[r2SCAN0] rhombohedral BiI3 [R-3], on the r2SCAN+rVV10 structure: computed electronic band gap = 3.93 eV [experimental value: band gap 1.69 eV (optical absorption)]
[MS2] monoclinic K2WO4 [C2/m]: computed electronic band gap = 4.91 eV
[HSEsol] zinc-blende ZnSe [F-43m]: computed electronic band gap = 2.35 eV [experimental value: band gap 2.6 eV (cubic)]
[PBE0] wurtzite ZnS [P63mc]: computed electronic band gap = 4.03 eV [experimental value: band gap 3.91 eV (2H, 2 K, gap at Gamma)]
[r2SCAN0] monoclinic CsBiGeS4 [P21/c], based on the r²SCAN-rVV10 crystal structure: computed electronic band gap = 3.42 eV [experimental value: CsBiGeS4 (monoclinic): band gap 2.28 eV]
[HSE06] Gd3Ga5O12 [Ia-3d], on the r2SCAN structure: computed electronic band gap = 5.17 eV [experimental value: band gap 5.7 eV (garnet, 298 K)]
[PBE+D3] α-LiBO2: computed electronic band gap = 5.73 eV [experimental value: optical gap 7.56 eV (vacuum-UV transmission cutoff)]
[HSEsol] CaMgSiO4 olivine: computed electronic band gap = 6.52 eV
[CAM-B3LYP] alpha-MoO3 [Pnma], based on the r²SCAN-rVV10 crystal structure: computed electronic band gap = 6.36 eV [experimental value: band gap 3.2 eV (orthorhombic alpha-MoO3)]
[HSE06] berthierite (FeSb2S4): computed electronic band gap = 1.97 eV
[PBE0] Ba3Tb2P4S16 [Pbcn] (remark: 4f levels left out): computed electronic band gap = 4.17 eV
[HSE06, corrected for spin-orbit coupling] orthorhombic AgTe [Pnma]: computed electronic band gap = 0.72 eV [experimental value: band gap 0.73 eV (orthorhombic)]
[HSE06] chalcopyrite CdGeP2: computed electronic band gap = 1.68 eV [experimental value: band gap 1.8 eV (chalcopyrite, 298 K)]
[PBEsol with its own U and V] ilmenite (FeTiO3), at the r2SCAN+U geometry: computed electronic band gap = 4.07 eV
[r2SCAN0] cubic CaTiO3 [Pm-3m]: computed electronic band gap = 4.53 eV [experimental value: CaTiO3 (orthorhombic perovskite, Pnma): band gap 3.5 eV]
[HSEsol] tetragonal GdVO4 [I41/amd]: computed electronic band gap = 4.62 eV